compound	space group	system	method	remark	result	measured
Au3Ge2 (010)	P-1	10.5-Å-thick slab	PBEsol	-	surface energy γ 0.6 J m-2	-
PtSTe	Pm	Se substituting for S (site 3 of 4), 1 in 16	rMS-RPBEl	doubtful: it includes the strain energy of another functional's geometry	substitutional energy -0.2 eV	-
LuFeNO	P4/mmm	-	PET-OMat-S (machine-learned potential)	without LO-TO splitting	top zone-centre optical mode 512 1/cm	-
ZrAuInSn	Pmmm	neutral zirconium vacancy, 32-atom cell, μi = μi(pure element)	HSE06	doubtful: it includes the strain energy of another functional's geometry	E_f 1.3 eV	-
InAl2As3	Pmn21	-	HLE17	-	electron effective mass 0.09 m0	-
Fe2NiPt	P4/mmm	-	WC	-	magnetic moment per atom 1.6 Bohr magnetons per atom	-
Ir2RhCo3	P3m1	-	PBEsol	-	computed bandgap energy 0.0 eV	-
Ba2TiNbO6	Fm-3m	substitutional lead on the titanium site, site fraction 1/4	PBEsol	-	unit cell dimension a 8.221 Å; average distance from the dopant site to its 6 nearest neighbors 2.315 Å; relative variation of the volume per atom 6.684 %	-
YBiO2F2	P-4m2	neutral yttrium vacancy, 24-atom supercell	r2SCAN	-	mean radial displacement of the defect's first coordination shell (positive outward) 0.281 Å; maximum host-atom displacement 0.500 Å	-
Mg4RhAu2Ag (11-20)	R-3m	4.5-Å-thick slab	HSE06	-	E_vac − EF 3.7 eV	-
WMoGe2Si2	Amm2	(010) surface, 9.2 Å film	HSE06	-	E_vac − EF 4.3 eV	-
SrPdZnGa	R3m	neutral palladium-on-gallium antisite, 32-atom supercell	vdW-DF2	-	electronic density of states near the Fermi level (within about 0.4 eV) 0.480 states/eV per atom	-
Mg8Sb3AsN2	Amm2	-	PET-OMAD-S (machine-learned potential)	-	formation energy -0.5 eV per atom	-
InSnSb	P3m1	(11-20) surface, 4.3 Å film	LDA	doubtful: it includes the strain energy of another functional's geometry	surface energy γ 0.5 J m-2	-
V3Mo3Sb2	R32	-	PET-OMAD-S (machine-learned potential)	-	minimum optical phonon frequency ω_min at the Γ point (imaginary modes negative) 121.9 1/cm	-
Mg2GaPN4	Pmn21	-	optPBE-vdW	doubtful: it includes the strain energy of another functional's geometry	formation energy -0.9 eV per atom	-
VMoO5 (vanadyl molybdate)	P4/n	-	r2SCAN	-	electronic density of states near the Fermi level (within about 0.4 eV) 0.032 states/eV per atom; spin polarization near the Fermi level 55.40 %; largest on-site spin moment 0.720 μB	ordered moment = 0.41 μB (for V, 2 K, neutron powder diffraction)
wurtzite-kesterite Ag2ZnSiS4	-	substitutional chlorine on the sulfur site (site 2 of 4), site fraction 1/16	HSE06	doubtful: it includes the strain energy of another functional's geometry	substitutional energy 1.9 eV	-
TaGeTe4	-	ultrathin sheet	HSE06	-	electronic density of states near the Fermi level (within about 0.4 eV) 0.308 states/eV per atom	-
HgGa4Sb4Te (11-20)	R3m	4.4-Å-thick slab	HSE06	-	surface energy γ 0.3 J m-2	-
Ru3PtGeSi3 (110)	P4mm	10.6-Å-thick slab	PBEsol	doubtful	electronic density of states near the Fermi level (within about 0.2 eV) 0.327 states/eV per atom	-
Ga3Al2P4Sb (11-20)	R3m	7.9-Å-thick slab	r2SCAN+SOC	-	electron affinity χ 4.1 eV	-
BaSrIn (110)	F-43m	8.6-Å-thick slab	HSE06	-	E_vac − EF 2.6 eV	-
CaGa2As2O7	R32	-	PBEsol	-	direction-averaged hole mass mh (harmonic mean) 2.871 m0	-